crystal	space group	experiment	theory	remark	result
UTaC2	R-3m	-	DFT-r2SCAN	-	maximum on-site magnetic moment 1.19 Bohr magnetons; Js 0.00 T; Fermi-level spin polarization magnitude 0.00 %; FM stabilisation energy against the most favourable competing order -22 meV per magnetic atom
Sc2BiO	P4/nmm	-	r2SCAN+rVV10	-	maximum on-site magnetic moment 0.64 Bohr magnetons; Js 0.14 T; Fermi-level spin polarization magnitude 76 %; FM stabilisation energy against the most favourable competing order 7 meV per magnetic atom
AgBi8Ga16S31	P1	-	DFT-r2SCAN	the magnetic order is undecided	maximum on-site magnetic moment 0.20 Bohr magnetons; Js 0.01 T
Nd5Tl2Te2	Cmce	-	r2SCAN+rVV10	4f moments left out	maximum on-site magnetic moment 0.33 Bohr magnetons; Js 0.12 T; Fermi-level spin polarization magnitude 67 %; FM stabilisation energy against the most favourable competing order 7 meV per magnetic atom
Ni7Cu3	C2/m	Cu0.3Ni0.7 (alloy): saturation magnetisation = 0.17 T (150 K, 23.4 nm thick film, at 4.5 kOe, polarized neutron reflectometry)	DFT-r2SCAN	-	maximum on-site magnetic moment 0.67 Bohr magnetons; Js 0.44 T; Fermi-level spin polarization magnitude 60 %; FM stabilisation energy against the most favourable competing order 15 meV per magnetic atom
LiMnO2	Pmmn	ordered moment = 3.69 μB (for Mn, 11 K, neutron powder diffraction)	r2SCAN+U	-	maximum on-site magnetic moment 3.27 Bohr magnetons; Js 0.00 T; FM stabilisation energy against the most favourable competing order -93 meV per magnetic atom
Ni5Cu3	R-3m	-	DFT-r2SCAN	the magnetic order is undecided	maximum on-site magnetic moment 0.83 Bohr magnetons; Js 0.46 T; Fermi-level spin polarization magnitude 65 %; FM stabilisation energy against the most favourable competing order 1 meV per magnetic atom
MnBe2Si	R3m	-	DFT-r2SCAN	-	maximum on-site magnetic moment 2.62 Bohr magnetons; Js 0.00 T; Fermi-level spin polarization magnitude 0.00 %; FM stabilisation energy against the most favourable competing order -184 meV per magnetic atom
GdMn3V4O12	Im-3	-	r2SCAN+rVV10	the magnetic order is undecided	maximum on-site magnetic moment 6.88 Bohr magnetons; Js 0.75 T; FM stabilisation energy against the most favourable competing order -2 meV per magnetic atom
Sr2FeIrO6	P-1	-	DFT-r2SCAN	-	maximum on-site magnetic moment 3.81 Bohr magnetons; Js 0.67 T; Fermi-level spin polarization magnitude 100 %; FM stabilisation energy against the most favourable competing order 54 meV per magnetic atom
Cu16Zn7NiSn8Se24S8	P1	-	DFT-r2SCAN	-	maximum on-site magnetic moment 1.22 Bohr magnetons; Js 0.00 T; FM stabilisation energy against the most favourable competing order -2 meV per magnetic atom
RbO2	Immm	-	DFT-r2SCAN	the magnetic order is undecided	maximum on-site magnetic moment 0.32 Bohr magnetons; Js 0.20 T